First-principles data

Ta3W2Mo2 [P-1], (001) surface, 11.9 Å film by GGA-PBEsol -> DOS within ~0.2 eV of E_F 0.728 states/eV per atom
niobium phosphide [P2_1/m] by mTASK -> DOS within ~0.4 eV of E_F 0.446 states/eV per atom
ZrPd2In, thin film exposing the (110) face, about 9 Å thick, with Sn for the outermost In by v2-sregTM -> vacuum work function 4.2 eV
cadmium sulfide (11-20) surface [R3m], 8.2 Å film by HSE -> computed minimum direct band gap 2.793 eV; vs measured: bulk CdS (P63mc): band gap = 2.42 eV
Ti2VN3 [P21/m], (010) surface, 8.8 Å film by GGA-PBEsol -> vacuum work function 3.4 eV
CsLi2Sb (100) surface [Pmmn], 9.5 Å film by r²SCAN -> valence band maximum below the vacuum level 3.4 eV
Ca2WO3F4 [Cc] by DFT-LDA (remark: doubtful) -> effective mass of electrons 2.30 m0
HfW3C4 [C2/m] by HSE -> computed bandgap energy 0.0 eV